monoclinic In4Al2NSb5 (Pm) by WC (remark: doubtful: it includes the strain energy of another functional's geometry) → formation energy 0.0 eV per atom
monoclinic NaAuC2 (C2/m) by PET-OMAD-S (machine-learned potential) → volume 18 Å³ per atom
Cs2SrCaBr6 (Fm-3m) by DFT (r2SCAN) → computed band gap 5.0 eV
orthorhombic TaTiV2N4 (Pmm2) by HSE12s → density of states within about 0.2 eV of the Fermi level 0.395 states/eV per atom
rhombohedral Cd3Zn2Se2Te3 (R3m), +1.5% equibiaxial strain in (0001) by PET-OMat-S (machine-learned potential) → lowest optical phonon at the zone centre (negative if imaginary) 24.07 cm⁻¹
monoclinic HfZrGe2O8 (Cm) by DFT (r2SCAN) → lattice constant a 10.75 Å, lattice constant b 3.831 Å, lattice constant c 7.618 Å, density 6.149 g/cm³, mean distance to the nearest neighbour 1.910 Å, β of the conventional cell 110.8 °
HfFeIrIn (F-43m), -2.4% biaxial strain in the (110) plane by PET-MAD-S 1.6 (machine-learned potential) → energy relative to the unstrained cell 23.36 meV/atom, mean in-plane stress, positive in tension -10.32 GPa
hexagonal Y2ZnAl3 (P63/mmc) by DFT (PBEsol) → resistivity at 300 K 35 μΩ cm
monoclinic LaSc3Se4O4 (C2) by DFT (r2SCAN) → mean distance from Sc to its 4 nearest neighbours 2.174 Å, mean distance from La to its 4 nearest neighbours 2.415 Å
tetragonal LiSr2AgO4 (P4/mmm) by DFT (r2SCAN) → formation energy -2.0 eV per atom
monoclinic V4CrFe3 (C2) by MACE-MPA-0 (machine-learned potential) (remark: doubtful: the cell and its end members may not have kept one structure) → energy of mixing from VCr and VFe in the Imma structure 12.11 meV/atom
YNbSn (P4/nmm) by DFT (r2SCAN) → resistivity times mean free path, ρλ (along c) 21.52 10⁻¹⁶ Ω m²
TaTiAu8 (Cmmm) by hybrid DFT (HSE06) → formation energy -0.1 eV per atom
Zn2Hg2SSe2Te (Pmm2) by hybrid DFT (HSE06) → energy of mixing from Hg4SSe2Te and Zn4SSe2Te in the Pmm2 structure 15.51 meV/atom
orthorhombic Hf3CO2 (Immm), -1% equibiaxial strain in (001) by DFT (PBEsol) → density of states within about 0.2 eV of the Fermi level 0.301 states/eV per atom, energy relative to the unstrained cell 2.674 meV/atom, mean in-plane stress, positive in tension -3.702 GPa
cubic ZnN (F-43m), using the CoN cell parameters by PET-OMat-S (machine-learned potential) (remark: without LO-TO splitting) → highest zone-center phonon frequency 635 cm⁻¹
orthorhombic TaNbP2 (Pmm2), -1.5% equibiaxial strain in (010) by DFT (r2SCAN) → longest distance from Ta to its first shell of neighbours 2.529 Å, strain normal to the (010) plane 1.244 %
palmierite-type Sr3V2O8, +3% equibiaxial strain in (10-10) by DFT (r2SCAN) → volume 14 Å³ per atom [experiment: unstrained Sr3V2O8 (R-3m): volume 14.10 Å³/atom (diffraction)]
cubic YRhPtZn (F-43m) by optB88-vdW (remark: doubtful: it includes the strain energy of another functional's geometry) → formation energy -0.8 eV per atom
NiAs-type NbS, -2% [1-100] uniaxial strain by DFT (r2SCAN) → lowest optical phonon at the zone centre (negative if imaginary) 139.6 cm⁻¹
monoclinic Cu2MgSiS3Te (Cm) by r2SCAN+rVV10 (remark: doubtful) → hole mass (harmonic mean over directions) 0.833 m_e
rhombohedral GaAl6P4As3 (R3m), -2% equibiaxial strain in (11-20) by DFT (r2SCAN) → energy relative to the unstrained cell 9.678 meV/atom, mean in-plane stress, positive in tension -3.657 GPa
Nb2Co (I4/mcm), +1.5% biaxial strain in the (110) plane by DFT (r2SCAN) → density of states within about 0.2 eV of the Fermi level 0.867 states/eV per atom, energy relative to the unstrained cell 4.522 meV/atom, mean in-plane stress, positive in tension 3.115 GPa
hexagonal Mn5Co (P-62m) by MACE-MPA-0 (machine-learned potential) → elastic constant C44 55.06 GPa, Poisson's ratio (Hill average) 0.314, longitudinal speed of sound in a polycrystal 5.755 km/s, transverse speed of sound in a polycrystal 2.999 km/s, elastic Debye temperature 452.8 K
monoclinic OsRuFe2P8 (C2/m), +2% [001] uniaxial strain by hybrid DFT (HSE06) → volume 14 Å³ per atom
MgPbSe2 (Pmn21) by SCAN+rVV10 → mean electron effective mass 0.45 electron masses
Be3ZnS3Se (P3m1) by DFT (PBEsol) → lowest optical phonon at the zone centre (negative if imaginary) 74.93 cm⁻¹, mean electronic relative permittivity 5.743, long-wavelength refractive index (mean over directions) 2.396, birefringence (extraordinary less ordinary index) 0.051
cubic NbV3Fe4Sb4 (P-43m) by DFT (r2SCAN) → density 8.135 g/cm³, mean distance to the nearest neighbour 2.503 Å, lattice constant a 5.801 Å, mean distance from Nb to its 4 nearest neighbours 2.538 Å, mean distance from V to its 4 nearest neighbours 2.503 Å
vacancy-ordered double perovskite Cs2SnBr6 (Fm-3m) by PET-OMat-S (machine-learned potential) → volume 40 Å³ per atom
famatinite Cu3SbS4, -1% [100] uniaxial strain by hybrid DFT (HSE06) → energy relative to the unstrained cell 0.307 meV/atom, uniaxial stress, positive in tension -0.498 GPa
hexagonal Ni2GaSi (P63/mmc) by AM05 → density of states within about 0.2 eV of the Fermi level 0.322 states/eV per atom
YAu3P (I4mm) by DFT (PBEsol) → density of states within about 0.2 eV of the Fermi level 0.314 states/eV per atom, shear modulus (Hill average) 20.31 GPa, Young's modulus (Hill average) 57.89 GPa, elastic constant C11 158.6 GPa, elastic constant C12 106.1 GPa, elastic constant C13 121.5 GPa